DFT results

Task: estimate the r2SCAN meta-GGA result for the (100) surface of Co2Ge (Pnma).
Answer: work function 4.55 eV

Q: What does r2SCAN meta-GGA give for Nd<sub>2</sub>Pt<sub>8</sub>Si (Amm2)?
A: The bulk modulus is 182 GPa.

Task: estimate the r2SCAN meta-GGA result for the (10-13) HoHfB<sub>4</sub> surface (P6/mmm).
Answer: work function 3.18 eV

Q: What does r2SCAN meta-GGA give for scheelite-type SrCrO<sub>4</sub>?
A: The bulk modulus is 77 GPa.

Task: estimate the r²SCAN+U result for PbCu<sub>2</sub>O<sub>2</sub> (C2/c).
Answer: bulk modulus 57 GPa

Task: estimate the r²SCANh result for BaCu<sub>2</sub>GeSe<sub>4</sub> (P3<sub>1</sub>21).
Answer: calculated least direct gap 1.56 eV, density 5.43 g/cm³ and energy above competing phases -18 meV/atom
As measured, BaCu2GeSe4 (P3121) has an optical gap of 1.91 eV (at an unstated temperature). As measured, BaCu2GeSe4 (trigonal, P31) has a density of 5.462 g/cm³ (single crystal, from X-ray cell).

Q: What does r2SCAN meta-GGA give for Hf<sub>3</sub>Co<sub>2</sub>In<sub>3</sub> (P-62m)?
A: The volume is 18.6 Å³/atom.

Task: estimate the r2SCAN meta-GGA result for PrPdAl (P-62m).
Answer: shear modulus 35 GPa and Young's modulus 92 GPa

Task: estimate the r2SCAN meta-GGA result for Zr<sub>4</sub>CN (I4<sub>1</sub>md).
Answer: density 6.49 g/cm³, energy above competing phases 32 meV/atom, cohesive energy 6.89 eV/atom and states at Fermi level 0.62 per eV per atom

Task: estimate the HSE06+D3 result for WS<sub>2</sub> (P6<sub>3</sub>/mmc).
Answer: calculated least direct gap 2.40 eV, calculated band gap with spin-orbit coupling 1.24 eV, density 8.19 g/cm³ and energy above competing phases -911 meV/atom
Measurements on it find a smallest direct gap of 1.98 eV (300 K, A exciton transition energy, exciton binding not added), a band gap of 1.4 eV (indirect, bulk) and a density of 7.6 g/cm³.

Q: What does r2SCAN meta-GGA give for Sr<sub>3</sub>V<sub>3</sub>Sb<sub>2</sub>O<sub>14</sub> (P-1) (remark: the magnetic order is undecided)?
A: The largest atomic moment is 0.14 μB and the magnetisation is 0.04 T.

Task: estimate the phonons at Γ and the response to a field (r²SCAN+rVV10) result for RbCaAs (P63/mmc) (temperature: 900, bands: hse06, carriers: holes, doping: 19).
Answer: static permittivity, as AMSET was given it 25.0 and polar phonon's effective energy 23 meV

Q: What does r2SCAN meta-GGA give for Ca<sub>2</sub>Cu<sub>15</sub>Zn<sub>2</sub> (R-3m)?
A: The shear modulus is 43 GPa and the Young's modulus is 114 GPa.

Q: What does r²SCAN+U give for Cu<sub>2</sub>NiTeO<sub>6</sub> (I2<sub>1</sub>2<sub>1</sub>2<sub>1</sub>)?
A: The free path beyond which half of the heat is carried at 300 K by the Boltzmann equation in r2SCAN+U is 11.3 nm and the share of the heat-carrying phonons' scattering that is by four-phonon collisions at 300 K by the Boltzmann equation in r2SCAN+U is 20.7 %.

Q: What does GGA-PBEsol give for the (221) Zr<sub>3</sub>HgO surface (Pm-3m)?
A: The work function is 3.58 eV.

Task: estimate the r²SCAN, for the best-conducting or the mean polarisation result for Sc<sub>2</sub>SbTe (P6<sub>3</sub>/mmc) (remark: above a zero of ε1 at 0.95 eV that is too damped to count).
Answer: energy of the lowest plasmon for the best-conducting or the mean polarisation 15.99 eV